{"formula": "Ag1 Au4 Sn1", "case": "(010) film, thickness ≈ 13 Å, indices referred to the ordered cell, Co substituted for the outermost Au", "xc": "r2SCAN meta-GGA", "calculated band-gap energy [eV]": 0.00}
{"formula": "Cu5 Si1", "sg": "No. 8", "case": "Zn incorporated on the Si sublattice (Zn_Si), site fraction 1/6", "xc": "DFT (PBEsol)", "near-Fermi-level density of states (DOS, window half-width ≈ 0.4 eV) [states/eV per atom]": 0.293}
{"formula": "WC-type VN", "experimental value": "VN (Fm-3m): volume 8.79 Å³/atom (diffraction)", "xc": "TM", "cell volume per atom [A^3/atom]": 8.6}
{"formula": "Co4 Fe3", "case": "(001) film, film thickness ~10 Å, {100}-oriented with respect to the parent cubic axes, Ni in place of the outermost Co", "xc": "HSE06 hybrid DFT", "calculated band-gap energy [eV]": 0.00}
{"formula": "CdGa2SnAs4", "sg": "I-42m", "case": "Bi substituting for Sn, 1 in 5", "xc": "r2SCAN meta-GGA", "remark": "doubtful", "total spin magnetic moment of the cell [μB]": 0.250, "highest spin moment of any atom [μB]": 0.032}
{"formula": "Th3P4-type Zr₃N₄", "experimental value": "volume 10.94 Å³/atom (diffraction)", "xc": "r2SCAN meta-GGA", "cell volume per atom [A^3/atom]": 11.1}
{"formula": "O8 P2 Sn1 Sr1", "sg": "No. 147", "case": "neutral O monovacancy (V_O) (2-fold site), supercell of 36 atoms", "xc": "r2SCAN meta-GGA", "avg. 1NN radial relaxation around the defect (+ outward, − inward) [angstrom]": -0.366, "maximum atomic displacement in the host lattice [angstrom]": 0.728}
{"formula": "C3 Sn2 Zr5", "sg": "No. 2", "xc": "r2SCAN meta-GGA", "a-axis lattice constant [angstrom]": 3.374, "b-axis length [angstrom]": 3.374, "c lattice constant [angstrom]": 17.42}
{"formula": "gamma′-Pt₃Al", "case": "Ge incorporated on the Pt sublattice (Ge_Pt), site fraction 1/24", "xc": "HSE06 hybrid DFT", "near-Fermi-level density of states (DOS, window half-width ≈ 0.4 eV) [states/eV per atom]": 0.328}
{"formula": "NiPd7Cu2Ag2", "sg": "P1", "xc": "r2SCAN meta-GGA", "remark": "doubtful: it includes the strain energy of another functional's geometry", "Pd₄CuAg–Ni₄CuAg mixing energy (C2/m endmembers as reference) [meV/atom]": -8.004}
{"formula": "F1 H1 Ni1 O1", "sg": "No. 160", "case": "Pd incorporated on the Ni sublattice (Pd_Ni), site fraction 1/7", "xc": "r2SCAN meta-GGA", "a-axis lattice constant [angstrom]": 3.113, "c lattice constant [angstrom]": 14.12, "doped-site bond distance d_avg, averaged over the 6 nearest neighbours [angstrom]": 2.204, "volume change per atom [%]": 2.948}
{"formula": "As1 Y1 Zr1(100) surface", "sg": "No. 139", "case": "thickness t = 4.0 Å", "xc": "r²SCAN+D3(BJ)", "E_surf [J m-2]": 1.66}